compound  symmetry  case  method  remark  result  expt.
FeRuZn₆  Cmcm  [010]–[001] shear strain: +1.5%  SevenNet-0 (machine-learned potential)  -  energy relative to the unstrained cell 0.265 meV/atom; shear stress 0.414 GPa  -
chalcopyrite ZnGeP2  I-42d  +3% uniaxial strain along [110]  PET-OMAD-S (machine-learned potential)  -  energy relative to the unstrained cell 6.576 meV/atom; uniaxial stress, positive in tension 3.472 GPa  -
ScTi₃Si₂  Fmm2  -  PET-OMat-S (machine-learned potential)  -  shear modulus (Hill average) 74.45 GPa; Young's modulus (Hill average) 184.3 GPa; Poisson's ratio (Hill average) 0.238; longitudinal speed of sound in a polycrystal 7.279 km/s; transverse speed of sound in a polycrystal 4.269 km/s; elastic Debye temperature 552.6 K  -
Pd₃S  Cmcm  (010) biaxial strain, ε = -2%  HSE06  -  density of states within about 0.2 eV of the Fermi level 0.192 states/eV per atom  -
Fe₂PdAl₂B₂  Cmmm  (001) biaxial strain, ε = -0.8%  HSE06  -  computed band gap 0.00 eV  -
Ag₄NpO₅  I4/m  -  SevenNet-0 (machine-learned potential)  -  lowest optical phonon at the zone centre (negative if imaginary) 43.52 cm⁻¹  -
Sn₃Si₄Ge₇  R3m  ordering with R3m symmetry, 29% of pairs unlike  LAK  -  volume 25.6 Å³ per atom  -
Sr₂LaFe₃O₉  P-3m1  -  r2SCAN  -  density of states within about 0.4 eV of the Fermi level 0.222 states/eV per atom; spin polarisation near the Fermi level -10.23 %; largest spin moment on one atom 3.495 μB  Sr2LaFe3O9 (P-3c1): ordered moment = 2.53 μB (for Fe, 5 K, neutron powder diffraction)
C₂Cl₂FNS  P2₁2₁2₁  (001) biaxial strain, ε = +2.4%  r2SCAN+D3(BJ)  -  volume 20.2 Å³ per atom  unstrained C2Cl2FNS (P212121): volume = 20.56 Å³/atom (193 K, diffraction)
HgZn₃S₂Se₂  R3m  (0001) biaxial strain, ε = +1%  HSE06  -  volume 23.2 Å³ per atom  -
Zr4BN3  Pm-3m  at 4 GPa  PBEsol  -  volume 12.1 Å³ per atom  -
Ti₆CuRhPt₄  Pmmm  -  r2SCAN  -  computed band gap 0.00 eV  -
trigonal Se  P3121  -  mBJ  doubtful: the result may owe much to the strain of another method's geometry  computed smallest direct gap 2.006 eV  smallest direct gap = 1.95 eV (at an unstated temperature)
Rb2Ag2HfSe4  C222  -  r2SCAN  -  energy of formation -1.14 eV per atom  -
AlPGeS  P3m1  -  r2SCAN+D3(BJ)  -  energy of formation -0.56 eV per atom  -
cobalt digermanide  Cmce  -  r2SCAN  -  computed band gap 0.00 eV  CoGe2 (phase not stated): band gap = 0 eV (metallic, no gap)
BaZrS₄  C2/c  -  HSE06  -  density 3.272 g/cm³; mean distance to the nearest neighbour 2.393 Å; lattice constant a 7.110 Å; lattice constant b 17.88 Å; lattice constant c 5.719 Å; β of the conventional cell 94.85 °  -
Mn₄Co₈Sn₃Si  R-3m  -  PBEsol  doubtful: the average over energy may be far from the value at the Fermi level itself, and can even change the other way  spin polarisation near the Fermi level 53.12 %  -
CsPdO₆Br  P312  in the CsPdO₆I lattice  r2SCAN  -  elastic constant C33 50.06 GPa; elastic constant C44 11.96 GPa; Poisson's ratio (Hill average) 0.261; longitudinal speed of sound in a polycrystal 4.169 km/s; transverse speed of sound in a polycrystal 2.373 km/s; elastic Debye temperature 302.1 K  -
rhombohedral bismuth selenide  -  uniaxial strain ε = +1% along [11-20]  HSE06+D3  -  lattice constant c 29.42 Å; density 7.439 g/cm³; mean distance to the nearest neighbour 2.883 Å; shortest distance from Se to its first shell of neighbours 2.837 Å; longest distance from Se to its first shell of neighbours 3.072 Å; mean transverse strain -0.282 %  unstrained Bi2Se3 (Sb2Te3 type, R-3m): a = 4.14, c = 28.6 Å; unstrained Bi2Se3 (rhombohedral, R-3m): density = 7.66 g/cm³ (293 K)
C₂H₆Zn  P2₁/c  pressure: 2 GPa  TASK  -  mean electron mass 0.94 electron masses  -
MoSn2O6  P42/mnm  -  HSE06  -  computed band gap 1.60 eV  -
Sn₃Te₄  P2₁/c  -  rVV10  without LO-TO splitting  top optical phonon 145 cm⁻¹  -
Y₂NiGa  P4/mmm  -  MACE-MPA-0 (machine-learned potential)  -  energy of formation -0.49 eV per atom  -